Calculated properties

Q: What does r2SCAN give for V₂TeI₂ in P6₃/mmc?
A: The magnetic moment is 0.00 μB/atom.

Task: estimate the r2SCAN+U result for NaNi3F12 in P-1.
Answer: ρ_calc 3.85 g/cc

Task: estimate the r2SCAN result for Rb₃VO₄ (rubidium vanadium oxide) in P2₁.
Answer: ion-clamped dielectric constant (r²SCAN) 2.73

Task: estimate the r2SCAN+rVV10 result for BaZnBr₄ (barium zinc bromide) in I4₁/amd.
Answer: magnetic moment 0.00 μB/atom

Task: estimate the HSE06 result for TlAlSi2Te6 in P1.
Answer: calculated bandgap 2.04 eV

Q: What does r2SCAN give for NaY2CuS4 in R3m?
A: The E_form is -1.86 eV/atom.

Q: What does r2SCAN+rVV10 give for ordered Ba₀.₅Ca₀.₅Cl₂ in P2₁/c?
A: The ρ_calc is 3.38 g/cc, the E_hull (compound itself excluded from the hull) is 15 meV per atom and the cohesive energy Ec is 4.52 eV/atom.

Q: What does r2SCAN+rVV10 give for Sn₂BiSe₂I₃ in P2₁/c?
A: The calculated bandgap is 1.25 eV.

Task: estimate the r2SCAN linear response result for KAgFe₂Te₄ (potassium silver iron telluride) in P2.
Answer: Weiss constant θ from linear-response Jij -1602 K

Q: What does r2SCAN+U give for AgFe3O6 in R3?
A: The ρ_calc is 5.77 g/cc and the E_hull (compound itself excluded from the hull) is 78 meV per atom.

Task: estimate the PBE result for CuNi₄O₅ (copper nickel oxide) in I4/m.
Answer: cell volume per atom 9.4 Å³/atom

Q: What does r2SCAN+rVV10 give for Tl₂HgCl₄ (thallium mercury chloride) in P4/mmm?
A: The cell volume per atom is 31.1 Å³/atom.

Q: What does r2SCAN give for the (010) facet of Sc-Ni compound ScNi in Cmcm (ISPIN = 1)?
A: The workfunction is 3.23 eV.

Q: What does r2SCAN give for bcc Ra?
A: The ρ_calc is 5.17 g/cc, the E_hull (compound itself excluded from the hull) is 0 meV per atom, the cohesive energy Ec is 1.46 eV/atom and the DOS at EF is 1.02 per eV per atom.
Measurements on it find a density of 5.5 g/cm³ (bcc, 293 K) and a cohesive energy of 38.2 kcal/mol, or 1.66 eV per atom.

Task: estimate the PBE result for U₄Ru₇Si₆ (uranium ruthenium silicide) in Im3̄m.
Answer: magnetic moment 0.17 μB/atom

Task: estimate the HSE06 result for GaAl3Te6 in P1.
Answer: calculated bandgap 1.85 eV

Q: What does r2SCAN+U give for MoO₂H in R3m?
A: The maximum local moment m_max is 1.76 μB, the μ0M is 0.00 T and the energy change from FM to the most stable non-FM ordering is -27 meV per magnetic atom.

Task: estimate the r2SCAN+U result for CsMnReCl₇ (cesium manganese rhenium chloride) in P3m1 (remark: the magnetic order is undecided).
Answer: maximum local moment m_max 4.24 μB, μ0M 0.00 T and energy change from FM to the most stable non-FM ordering -30 meV per magnetic atom

Q: What does r2SCAN give for Li₅AgO₄ (lithium silver oxide) in C2/m?
A: The E_form is -1.42 eV/atom.

Q: What does r2SCAN+rVV10 give for BaCdZnP₂ (barium cadmium zinc phosphide) in P3m1?
A: The E_form is -0.74 eV/atom.

Task: estimate the r2SCAN result for Mn2PdF6 in P-31m.
Answer: maximum local moment m_max 4.15 μB, μ0M 0.79 T and energy change from FM to the most stable non-FM ordering -138 meV per magnetic atom

Task: estimate the DD-RSH-CAM result for K₃BeH₅ (potassium beryllium hydride) in P6₃mc.
Answer: calculated DD-RSH-CAM minimum direct gap minus fundamental gap 0.00 eV

Task: estimate the r2SCAN result for Ca₃Ac₂Ta₂N₆ (calcium actinium tantalum nitride) in I4/mmm.
Answer: ρ_calc 6.69 g/cc, E_hull (compound itself excluded from the hull) 115 meV per atom, cohesive energy Ec 5.70 eV/atom and DOS at EF 0.27 per eV per atom

Q: What does r2SCAN+rVV10 with independent particles and HSE06's gap give for TaI₃Br in Cm (gap: HSE06, wavelength: 589, thickness: 500)?
A: The spread in the absorption edge across light polarizations is 0.41 eV, the optical absorption coefficient α at 589 nm is 3.25 per μm, the theoretical maximum solar cell efficiency for a film 500 nm thick is 24.4 % and the ε∞ (IPA) is 6.77.

Q: What does rev-vdW-DF2 give for Si₂O₃BrCl in P1?
A: The cell volume per atom is 23.0 Å³/atom.

Task: estimate the vdW-DF-cx result for Bi₂Ge₂PoTe₄ in P3m1.
Answer: magnetic moment 0.00 μB/atom

Task: estimate the r2SCAN+U result for Mn₆WO₁₂ (manganese tungsten oxide) in R3̄.
Answer: ρ_calc 5.67 g/cc and E_hull (compound itself excluded from the hull) 67 meV per atom

Q: What does HSE06 give for CsNbF₆ (cesium niobium fluoride) in P6₃/mmc?
A: The cell volume per atom is 30.0 Å³/atom.
As measured, CsNbF6 (R-3) has a volume of 18.22 Å³/atom (diffraction).

Task: estimate the r2SCAN result for the Fe-Ni compound Fe₂Ni in P3̄m1.
Answer: cell volume per atom 11.5 Å³/atom

Q: What does LDA give for Mg8Zr2As3Se7 in P-6m2?
A: The E_form is -1.16 eV/atom.

Task: estimate the r2SCAN+rVV10 result for ordered Sn₀.₂₅Si₀.₇₅S₂ in P4̄.
Answer: cell volume per atom 23.1 Å³/atom

Q: What does r2SCAN+rVV10 give for Ac₂CdTe₄ (actinium cadmium telluride) in Fd3̄m?
A: The magnetic moment is 0.00 μB/atom.